Simulation summary

With PET-MAD-S 1.6 (machine-learned potential), we obtain for HfZn$_{5}$ (Cmmm, #65) (remark: without LO-TO splitting) a maximum zone-center phonon frequency (no LO-TO splitting) of 196 cm-1.
With r²SCAN, we obtain for RbCd2BO3Br2 (R32) (remark: without LO-TO splitting) a maximum zone-center phonon frequency (no LO-TO splitting) of 1238 cm-1.
Calculations on ordered PbMgSe$_{0.5}$S$_{0.5}$Te (Pm, #6) with PBEsol (remark: without LO-TO splitting) yield a maximum zone-center phonon frequency (no LO-TO splitting) of 241 cm-1.
With r²SCAN, we obtain for CuSc$_{2}$O (R3m, #160) ((0001) plane strained biaxially by -3%) (remark: without LO-TO splitting) a maximum zone-center phonon frequency (no LO-TO splitting) of 398 cm-1.
With SevenNet-l3i5 (machine-learned potential), we obtain for BaLaNi$_{2}$Sb$_{2}$ (P$\bar{3}$m1, #164) (remark: without LO-TO splitting) a maximum zone-center phonon frequency (no LO-TO splitting) of 161 cm-1.
Calculations on ZrTi2N3 (P4/nmm) with PBEsol (remark: without LO-TO splitting) yield a maximum zone-center phonon frequency (no LO-TO splitting) of 613 cm-1.
Experimentally, unstrained SiC (3C (zinc blende), F-43m) has a highest zone-centre phonon of 797.5 cm⁻¹ (292 K, FTIR reflectance). Calculations on β-SiC ((111) plane strained biaxially by +3%) with PBEsol (remark: without LO-TO splitting) yield a maximum zone-center phonon frequency (no LO-TO splitting) of 772 cm-1.
Calculations on ordered W$_{1.5}$Mo$_{0.5}$Rh (Fmm2, #42) with PBEsol (remark: without LO-TO splitting) yield a maximum zone-center phonon frequency (no LO-TO splitting) of 343 cm-1.
Calculations on epsilon-TiO ((0001) biaxial strain, ε$_{∥}$ = +4.5%, ε$_{⊥}$ = 0) with PET-OMat-S (machine-learned potential) (remark: without LO-TO splitting) yield a maximum zone-center phonon frequency (no LO-TO splitting) of 485 cm-1.
With PET-OMat-S (machine-learned potential), we obtain for CaLaInSn (F$\bar{4}$3m, #216) (remark: without LO-TO splitting) a maximum zone-center phonon frequency (no LO-TO splitting) of 152 cm-1.
When unstrained MgGeO3 (R-3) is measured, the highest zone-centre phonon is 719 cm⁻¹ (powder, 293 K, Raman spectroscopy). With PBEsol, we obtain for post-perovskite MgGeO$_{3}$ (Cmcm, #63) ((010) plane strained biaxially by +1%) (remark: without LO-TO splitting) a maximum zone-center phonon frequency (no LO-TO splitting) of 706 cm-1.
Calculations on PbHgSnS$_{3}$ (P3m1, #156) with MACE-MPA-0 (machine-learned potential) (remark: without LO-TO splitting) yield a maximum zone-center phonon frequency (no LO-TO splitting) of 227 cm-1.